SiO2 (Cc), +3% uniaxial strain along [010] / HSE06 / calculated E_g^dir: 7.248 eV [experimental value: unstrained SiO2 (P42/mnm): optical gap = 8.75 eV (single crystal, 290 K, optical absorption threshold)]
Mg2SnGeN4 (Pc) / PBE / calculated E_g^dir: 1.999 eV
K3NaCr2O8 (P-3m1), +3% uniaxial strain along [0001], other dimensions held / r2SCAN / calculated E_g^dir: 3.080 eV
3R-MoSe2, +2% biaxial strain in the (0001) plane, other dimensions held / HSE06@PBE / calculated E_g^dir: 1.791 eV [experimental value: unstrained MoSe2 (2H, P63/mmc): smallest direct gap = 1.6 eV]
Mg5S4Se (I-4m2) / PBE0 / calculated E_g^dir: 4.773 eV
AlI3, free-standing 2D crystal, +1% biaxial strain in its plane / HSE06 / calculated E_g^dir: 3.456 eV
SnSiC2 (P-4m2) / GW (G0W0 from PBE) / calculated E_g^dir: 2.691 eV
Al2AsSb (Pmn21), -4.5% uniaxial strain along [010] / HSE06 / calculated E_g^dir: 1.510 eV
SnMgO2 (P4mm), at 4 GPa / LDA / calculated E_g^dir: 1.701 eV
wurtzite ZnS, +1% biaxial strain in the (0001) plane / PBE0@PBE / calculated E_g^dir: 4.089 eV [experimental value: unstrained ZnS (2H, P63mc): band gap = 3.91 eV (2 K, gap at Gamma)]
ZnSn2PbO4 (I4mm) / r2SCAN / calculated E_g^dir: 1.964 eV
NaBaZrBiO6 (F-43m), on the lattice of NaBaZrNbO6 / LDA (VWN) / calculated E_g^dir: 2.201 eV
SrH2 (Pnma), on the lattice of BaH2 / PBE0@PBE / calculated E_g^dir: 5.504 eV
Y6ScGaN8 (C2/m) / PBEsol / calculated E_g^dir: 0.499 eV
altaite (PbTe), -1.5% biaxial strain in the (110) plane / LDA / calculated E_g^dir: 0.640 eV [experimental value: unstrained PbTe (rocksalt, Fm-3m): smallest direct gap = 0.32 eV (300 K)]
Ge5Si3 (P3m1) / r2SCAN / calculated E_g^dir: 0.578 eV
CaMgZn4As4 (P2/m), -3.6% biaxial strain in the (001) plane / HSE06 / calculated E_g^dir: 1.212 eV
K2TaNbO6 (Pmm2) / HSE06@PBE / calculated E_g^dir: 3.974 eV
TaNbO5 (Cm), +2.25% shear strain between [100] and [010] / PBE0@PBE / calculated E_g^dir: 5.546 eV
MgS (P63mc) / PBE / calculated E_g^dir: 3.303 eV
In2AlP3 (Imm2) / PBEsol / calculated E_g^dir: 1.292 eV
HgZn3Te4 (P3m1) / LDA (VWN) / calculated E_g^dir: 0.153 eV
sillimanite (Al2SiO5) (Pnma), -0.8% biaxial strain in the (100) plane / PBEsol / calculated E_g^dir: 5.233 eV [experimental value: unstrained Al2SiO5 (Pnma): band gap = 9.1 eV (single crystal, XPS valence edge plus core-level electron energy loss onset)]
WMo3S8 (P-6m2), -1% biaxial strain in the (0001) plane / PBE0@PBE / calculated E_g^dir: 3.081 eV